Computed values

| compound | symmetry | system | functional | remark | result | observed |
|---|---|---|---|---|---|---|
| half-Heusler ScNiSb | F-43m | +2.4% uniaxial strain along [001], other dimensions held | LDA | - | strain energy 7.130 meV/atom; uniaxial tensile stress (negative in compression) 5.189 GPa | - |
| cubic BAs | F-43m | - | GFN1-xTB (tight binding) | - | orientationally averaged effective hole mass (harmonic average) 0.204 m0 | - |
| AlLi | Fd-3m | constrained to the LiZn lattice | r2SCAN | - | DOS near E_F (about ±0.2 eV) 0.129 states/eV per atom; Hill shear modulus 53.59 GPa; modulus of elasticity (Hill average) 130.9 GPa; C11 115.5 GPa; C12 59.65 GPa; C44 82.78 GPa | - |
| cubic Na3SbSe4 | I-43m | ε_biax = +1.5% in the (001) plane | HSE06@PBE | - | calculated VBM–CBM gap 2.00 eV | - |
| CTaW | P3m1 | constrained to the TaNbC lattice | PBEsol | - | bulk resistivity at room temperature 13.3 μΩ·cm | - |
| N2TaV | Imm2 | - | PBEsol | doubtful | DOS near E_F (about ±0.2 eV) 0.095 states/eV per atom | - |
| antiperovskite ClNa3O | - | ε_biax = +1.5% in the (001) plane | optB86b-vdW | - | strain energy 1.933 meV/atom; average in-plane stress (σ_xx + σ_yy)/2 (tensile > 0) 1.203 GPa | - |
| Ag | Fm-3m | - | revPBE | doubtful | DOS near E_F (about ±0.2 eV) 0.273 states/eV per atom | - |
| KLiTe | P4/nmm | -1% uniaxial strain parallel to [001] | PBEsol | - | atomic volume 28.9 Å³ per atom | unstrained KLiTe (P4/nmm): volume = 30.12 Å³/atom (diffraction) |
| NaInO2 | R-3m | +0.5% uniaxial strain along [0001] | LDA | - | effective mass of electrons 0.28 m0 | - |
| rock-salt IRb | - | - | LDA | - | bulk modulus K 14 GPa | bulk modulus = 10.5 GPa (NaCl structure, 298 K, adiabatic) |
| rutile GeO2 | P42/mnm | pressurized to 8 GPa | PET-OMAD-S (machine-learned potential) | - | atomic volume 9.1 Å³ per atom | GeO2 (P42/mnm) at ambient pressure: volume = 9.22 Å³/atom (diffraction) |
| Ba2HN | R-3m | ε_biax = +1% in the (0001) plane | HSE06@PBE | - | calculated E_g^dir 2.332 eV | - |
| As2Cd | I4122 | pressurized to 1.5 GPa | PBEsol | - | lowest Γ-point phonon frequency excluding acoustic modes (imaginary reported as negative) 48.00 cm⁻¹; average lattice thermal conductivity at 300 K 3.062 W/mK; basal-plane (⊥ c) lattice thermal conductivity at T = 300 K 2.175 W/mK; lattice thermal conductivity κ_L along c at 300 K 4.836 W/mK; lattice thermal conductivity (κ_xx + κ_yy + κ_zz)/3 at 300 K with one isotope per element 3.078 W/mK | - |
| CN3Ti3V | P4mm | - | SevenNet-l3i5 (machine-learned potential) | without LO-TO splitting | highest-frequency Γ mode without LO–TO splitting 671 cm⁻¹ | - |
| BiCsSe2 | R-3m | - | vdW-DF-C09 | - | effective mass of electrons 0.17 m0 | - |
| face-centered cubic Pt | - | - | PBEsol | - | C44 78.88 GPa; intraband plasma frequency ω_p (isotropic average) 8.898 eV; ρ × λ (directional average) 3.458 10⁻¹⁶ Ω m²; Hill-averaged Poisson ratio 0.392; longitudinal wave velocity of the polycrystalline aggregate 4.187 km/s; transverse wave speed c_T in a polycrystalline solid 1.764 km/s | C44 = 76.5 GPa (single crystal, 300 K), plasma energy = 5.1 eV, Poisson's ratio = 0.3961 (cubic, 298 K), longitudinal speed of sound = 4152 m/s (polycrystal), transverse speed of sound = 1730 m/s (293 K) |
| HfNbN2 | P-6m2 | - | r2SCAN | - | C13 148.8 GPa; C33 609.9 GPa; C44 141.9 GPa; intraband plasma frequency ω_p (isotropic average) 4.283 eV; unscreened plasma energy in the basal plane 3.583 eV; intraband plasma frequency ω_p (E ∥ c) 5.417 eV | - |
| AgCNi3 | Pm-3m | - | PBE | - | atomic volume 11.3 Å³ per atom | - |
| Al2As3B | I-4m2 | ε_biax = -1.5% in the (110) plane | PET-MAD-S 1.6 (machine-learned potential) | - | average lattice thermal conductivity at 300 K 61.85 W/mK; basal-plane (⊥ c) lattice thermal conductivity at T = 300 K 70.40 W/mK; lattice thermal conductivity (κ_xx + κ_yy + κ_zz)/3 at 300 K with one isotope per element 62.46 W/mK | - |
| Cd2Te3Zn | I-4m2 | - | PBEsol | - | formation enthalpy -0.37 eV atom⁻¹ | - |
| ordered GaSb0.75As0.25 | P-43m | - | LDA | - | atomic volume 26.4 Å³ per atom | - |
| ordered Mg0.5Cd0.5Se | P3m1 | - | PET-MAD-S 1.6+D3(BJ) (machine-learned potential) | - | atomic volume 27.1 Å³ per atom | - |
| OZn | F-43m | pressurized to 6 GPa | rigid-ion Morse (force field) | - | atomic volume 11.2 Å³ per atom | OZn (P63mc) at ambient pressure: volume = 11.90 Å³/atom (298 K, diffraction) |